DFT results

K₂Ti₆O₁₃ (potassium titanium oxide) (Cm) by r2SCAN+rVV10 -> ΔEf -3.20 eV atom⁻¹
intermetallic Y₆OsCd₂ (Immm) by r2SCAN -> net spin moment 0.08 μB/atom
intermetallic BaHgSn (P6₃/mmc) by r2SCAN -> volume 34.2 Å3/atom; vs measured: volume = 33.17 Å³/atom (diffraction)
intermetallic GdThPd₂ (Amm2) by r2SCAN -> computed energy band gap 0.00 eV
NiFeF5 (P-1) by r2SCAN -> computed energy band gap 1.79 eV
Fe₄GeN₅ (I-4) by r2SCAN -> volume 11.1 Å3/atom
ErNi₂B₂ (erbium nickel boride) (C2/c) by PBE -> ρ 8.48 g/cm3, decomposition energy ΔEd (compound minus competing phases) -10 meV per atom, electronic DOS g(EF) 0.50 per eV per atom
NiCoFeO₄ (nickel cobalt iron oxide) (Cm) by r2SCAN+U -> volume 10.2 Å3/atom
γ-InSe (R3m) by r2SCAN -> volume 30.8 Å3/atom
La₂TiO₅ (lanthanum titanium oxide) (I4mm) by r2SCAN -> ΔEf -3.58 eV atom⁻¹
Sb₈Te₃ (R-3m) by PBE -> ρ 6.28 g/cm3, decomposition energy ΔEd (compound minus competing phases) 2 meV per atom, cohesive energy Ec 2.67 eV atom⁻¹, electronic DOS g(EF) 0.069 per eV per atom
BrCl₂FeRb (Ibam) by r2SCAN -> net spin moment 0.00 μB/atom